Calculated properties

## Pb2Ge3C (space group No. 8), at 6 GPa
DFT-r2SCAN results
remark: without LO-TO splitting
highest Γ-point phonon frequency: 655 cm⁻¹

## Mg2SeTe (space group I-42d), +1.5% biaxial strain in the (100) plane, other dimensions held
DFT-HSE06 results
calculated band gap Eg: 3.09 eV

## PdAuCa2 (space group No. 123)
DFT-PBEsol results
E_form: -0.69 eV atom⁻¹

## Al2CuRu (space group No. 65)
DFT-r2SCAN results
mean atomic volume: 13.1 Å3/atom

## ordered PbSi0.25Ge0.75 (space group No. 160), lattice parameters set to Sn4SiGe3 values
HISS results
calculated band gap Eg: 0.00 eV

## PbCaAgNaCl6 (space group No. 146)
DFT-PBEsol results
one-third of the trace of the high-frequency dielectric tensor: 3.535
mean long-wavelength refractive index: 1.880
birefringence (ne − no): 0.002

## ordered ZnSe0.125Te0.875 (space group No. 156), ε_biax = -1% in the (10-10) plane
Stillinger-Weber (force field) results
mean atomic volume: 27.3 Å3/atom

## Al2Zr3Sc (space group No. 115)
MACE-MPA-0 (machine-learned potential) results
minimum optical phonon frequency ω_min at the Γ point (imaginary modes negative): 68.50 cm⁻¹

## TaNa3Se4 (space group No. 121)
HISS results
hole effective mass mh* harmonically averaged over directions: 2.904 m_0

## InRh (space group No. 194), lattice parameters set to PdIn values
DFT-r2SCAN results
average nearest-neighbour interatomic distance: 2.742 Å
⟨d⟩ from the Rh site to its 8 NNs: 2.760 Å

## GaCo3Sc2 (space group No. 166), -0.5% strain applied along the [1-100] axis
DFT-HSE06 results
mean atomic volume: 13.8 Å3/atom

## YSI (space group No. 59)
PET-OMAD-S+D3(BJ) (machine-learned potential) results
remark: doubtful: it relaxed to a cell whose proportions differ from the given one's by over 8%
mean atomic volume: 30.5 Å3/atom

## SnMg2SiP4 (space group No. 82)
PET-OMat-S (machine-learned potential) results
mean atomic volume: 23.3 Å3/atom

## BeTe (space group No. 164)
r2SCAN+D3(BJ) results
remark: without LO-TO splitting
highest Γ-point phonon frequency: 479 cm⁻¹
measured: BeTe (F-43m): highest zone-centre phonon = 461 cm⁻¹ (film, Raman scattering)

## BaPdAu2 (space group R-3m)
BEEF-vdW results
in-plane ρλ product: 11.19 10⁻¹⁶ Ω m²
ρλ figure of merit for c-axis transport: 38.52 10⁻¹⁶ Ω m²

## TaZrHfN3 (space group No. 15)
r2SCAN+rVV10 results
remark: doubtful: the cell and its end members may not have kept one structure
alloy formation enthalpy from the Immm parent compounds Hf2TaN3 and Zr2TaN3: -1.218 meV per atom